Simulation summary

HSE06 gives zircon-type GdVO4 a largest spin moment on one atom of 6.898 μB. PBEsol gives the N_O defect (2-fold site) in Au2O3 (gold oxide) in Fdd2, no. 43 (1/18 substitution) (remark: doubtful) a largest spin moment on one atom of 0.625 μB. PBE+U predicts that CoFe2O4 (cobalt iron oxide) in Fd-3m, no. 227 has a largest spin moment on one atom of 4.158 μB. LDA predicts that the (11-20) face of MnZnSe2 (manganese zinc selenide) in P3m1, no. 156 (6.1 Å thick film) has a largest spin moment on one atom of 4.753 μB. PBE+D3(BJ) predicts that CrMn2O6 (chromium manganese oxide) in Cmce, no. 64 has a largest spin moment on one atom of 2.808 μB. PBE gives the (001) face of FeSiO3 in C2/c, no. 15 (5.0 Å thick film) a largest spin moment on one atom of 3.436 μB. PBE gives the v_Hf^0 defect in HfZrO4 (hafnium zirconium oxide) in Cmmm, no. 65 (24-atom host supercell) a largest spin moment on one atom of 0.560 μB. HSE06 gives TiRuO4 (titanium ruthenium oxide) in Cmmm, no. 65 a largest spin moment on one atom of 1.217 μB. PBE predicts that the Sb_Te defect (site 2 of 2) in a sheet of Ge4Te3Se (8.33% Sb-doped) has a largest spin moment on one atom of 0.077 μB. LDA gives the v_Mo^0 defect (site 2 of 4) in Mo4SSe7 in P3m1, no. 156 (36-atom host supercell) a largest spin moment on one atom of 0.000 μB. When GeFe2O4 (Fd-3m) is measured, the ordered moment is 3 μB (for Fe, give or take 0.1, in a non-coplanar order with six propagation vectors, by neutron diffraction, on a single crystal). PBE+U gives spinel GeFe2O4 a largest spin moment on one atom of 3.576 μB. PBEsol predicts that BeCo2O3 (beryllium cobalt oxide) in Imm2, no. 44 has a largest spin moment on one atom of 2.124 μB. rev-vdW-DF2 predicts that Bi substituting for Ge (site 1 of 2) in Ge3SiO8 in C2/m (1 in 9) has a largest spin moment on one atom of 0.196 μB. PBEsol+D3(BJ) gives the P_S defect in Al2SeS in P-6m2, no. 187 (1/8 substitution) a largest spin moment on one atom of 0.119 μB. r2SCAN gives the N_O defect (next to 3 Mg and 1 Zn) in Mg2Zn3O5 (magnesium zinc oxide) in Imm2, no. 44 (10% N-doped) (remark: doubtful) a largest spin moment on one atom of 0.547 μB. rev-vdW-DF2 gives a two-dimensional crystal of CrAlO2Cl2 in Pmm2, no. 25 (N = 2 layers) a largest spin moment on one atom of 2.809 μB. r2SCAN predicts that the v_Zn^0 defect (site 1 of 3) in Mg3Zn3Se5O in R3, no. 146 (24-atom host supercell) has a largest spin moment on one atom of 0.336 μB. PBE+U predicts that a two-dimensional crystal of Cr4O4BrCl3 has a largest spin moment on one atom of 2.946 μB. RPBE predicts that Cs2ReCl6 (cesium rhenium chloride) in Fm-3m, no. 225 has a largest spin moment on one atom of 2.223 μB. Experiment gives Sr2CuWO6 (I4/m) an ordered moment of 0.57 μB (for Cu, 3 K, high-flux neutron powder diffraction). PBEsol predicts that double perovskite Sr2CuWO6 has a largest spin moment on one atom of 0.500 μB. r2SCAN predicts that the Al_Si defect in chalcopyrite MgSiN2 (12.5% Al-doped) has a largest spin moment on one atom of 0.083 μB. In experiments on SrCrO3 (tetragonal perovskite, P4/mmm), the ordered moment is 0.8 μB (for Cr, minority tetragonal phase). HSE06 gives cubic perovskite SrCrO3 in Pm-3m, no. 221 a largest spin moment on one atom of 1.823 μB. HSE06+D3(BJ) gives a two-dimensional crystal of BC31 a largest spin moment on one atom of 0.129 μB. HSE03 gives a neutral As vacancy in Ga2PAs in P3m1 (36-atom cell) a largest spin moment on one atom of 0.088 μB. revPBE predicts that the v_Sc^0 defect (site 1 of 2) in ScInN2 (scandium indium nitride) in P-3m1, no. 164 (36-atom host supercell) has a largest spin moment on one atom of 0.234 μB. LDA predicts that α-MoCl3 has a largest spin moment on one atom of 0.000 μB. PBE+D3(BJ) gives a two-dimensional crystal of MnBiSbTe4 in R3m, no. 160 (N = 2 layers) a largest spin moment on one atom of 4.143 μB. PBE gives the (001) face of CrF2 (chromium fluoride) in P2_1/c, no. 14 (7.1 Å thick film) a largest spin moment on one atom of 3.855 μB. HSE06 gives γ′-Fe3PdN a largest spin moment on one atom of 3.014 μB. r2SCAN gives the (100) surface of CaMnO3 in Pnma (5.4 Å film) (remark: not the ground state) a largest spin moment on one atom of 2.764 μB. PBE predicts that the v_Sn^0 defect (site 1 of 2) in HfSn2GeO8 in Pm, no. 6 (24-atom host supercell) has a largest spin moment on one atom of 0.637 μB. vdW-DF-cx gives K8Ta4Sb4O23N in P4mm a largest spin moment on one atom of 0.450 μB.